Calculated properties

inverse Heusler Cr$_2$CoAl was studied in PW91 (remark: doubtful), where its volume equals 11.8 Å³ per atom.

A 2D form of ScInSb$_2$Se$_6$ was studied in PBE, where its theoretical band gap equals 0.65 eV.

Sr2Y2CP2 (space group P-6m2) (-1.5% uniaxial strain along [1-100]) was studied in PET-MAD-S 1.6 (machine-learned potential), where its volume equals 27.0 Å³ per atom.

barium gold lead oxide (BaAu$_2$PbO$_4$) (space group C2/m, monoclinic) was studied in PBE, where its shortest distance from Ba to its first shell of neighbours equals 2.647 Å and its longest distance from Ba to its first shell of neighbours equals 2.778 Å.

Within r²SCAN, hafnium titanium molybdenum nitride (HfTi$_2$Mo$_3$N$_6$) (space group P3m1, trigonal) is found to have a volume of 10.1 Å³ per atom.

Within MACE-MPA-0 (machine-learned potential), cesium silver copper oxide (Cs$_2$AgCuO$_2$) (space group C2/m, monoclinic) is found to have a formation energy of -0.96 eV per atom.

Measurements on unstrained ZnSnF6 (R-3) find a volume of 13.55 Å³/atom (diffraction). Within SevenNet-0+D3(BJ) (machine-learned potential), zinc tin fluoride (ZnSnF$_6$) (space group Pm, monoclinic) ((100) in-plane biaxial strain of +2%) is found to have a volume of 13.5 Å³ per atom.

Ta$_4$Co$_6$RhCu intermetallic (space group Cm, monoclinic) ((100) in-plane biaxial strain of -1.6%) was studied in SevenNet-l3i5 (machine-learned potential), where its volume equals 13.0 Å³ per atom.